monoclinic Ni<sub>3</sub>Cu<sub>5</sub> (Cm, #8) by EAM (force field) => B<sub>0</sub> 151 GPa
Ge7Sn (P3m1), +3% biaxial strain in the (0001) plane by GFN1-xTB (tight binding) (remark: without LO-TO splitting) => highest-frequency Γ mode without LO–TO splitting 249 cm-1 [measured: Ge0.875Sn0.125 (alloy, diamond cubic, biaxially strained, Fd-3m): highest zone-centre phonon = 295 cm⁻¹ (film, 125 K, Raman spectroscopy)]
defect chalcopyrite cadmium gallium selenide, -0.75% (110) biaxial strain by GGA-PBE => electron effective mass m* 0.14 m_e [measured: unstrained CdGa2Se4 (I-4): electron mass = 0.14 m_e (single crystal, 13 K, analysis of measured exciton spectra)]
trigonal ZnPbPAs (P3m1, #156), at the lattice parameters of ZnSnPAs by GGA-PBEsol => calculated band gap E<sub>g</sub> 0.00 eV